Calculated properties

Formula  Space group  Case  Functional  Remark  Highest-frequency Γ mode without LO–TO splitting [cm^-1]  experiment
ordered RhBiSe0.75S0.25  R3, no. 146  under uniaxial strain of +1.6% in the [11-20] direction, other dimensions fixed  PET-OMAD-S (machine-learned potential)  without LO-TO splitting  282  -
BeO (beryllium monoxide)  Pm-3n, no. 223  P = 5 GPa  r2SCAN meta-GGA  without LO-TO splitting  1059  BeO (bromellite, P63mc) at ambient pressure: highest zone-centre phonon = 1097 cm⁻¹ (Raman)
CuSnBi  F-43m, no. 216  -  r2SCAN meta-GGA  without LO-TO splitting  108  -
ordered CsCaAs0.5Sb0.5  P4mm, no. 99  -  r2SCAN meta-GGA  without LO-TO splitting  205  -
MgZn2Al3  Cmmm, no. 65  -  r2SCAN meta-GGA  without LO-TO splitting  319  -
ordered Mg0.25Hg0.5Zn0.25S  I-42m, no. 121  -  PET-OMAD-S (machine-learned potential)  without LO-TO splitting  334  -
SrZn3In  I4mm, no. 107  -  GGA-PBEsol  without LO-TO splitting  178  -
GaN  P42/mnm  at 4 GPa  GGA-PBEsol  without LO-TO splitting  749  GaN (F-43m) at ambient pressure: highest zone-centre phonon = 552 cm⁻¹
CsRbCaClI3  Imm2, no. 44  -  GGA-PBEsol  without LO-TO splitting  275  -
TaS2 (tantalum disulphide)  R-3m, no. 166  -  rVV10  without LO-TO splitting  361  TaS2 (2H, P63/mmc): highest zone-centre phonon = 404 cm⁻¹ (single crystal, 300 K, Raman spectroscopy)
Cu3Al3SeS5  P31m, no. 157  -  PET-OMat-S (machine-learned potential)  without LO-TO splitting  487  -
Ti2Co  I4/mcm  on the lattice of Zr2Co  BEEF-vdW  without LO-TO splitting  198  -
Sc6InBi2S3  C2/m, no. 12  -  MACE-MPA-0 (machine-learned potential)  without LO-TO splitting  327  -
OsGaIn  I4mm  -  GGA-PBEsol  without LO-TO splitting  229  -
Li3Ti3Ir3SnSi2  Imm2  +0.75% biaxial strain in the (100) plane  r2SCAN meta-GGA  without LO-TO splitting  478  -
stannite AZTS  -  -0.5% (110) biaxial strain  r2SCAN meta-GGA  without LO-TO splitting  340  -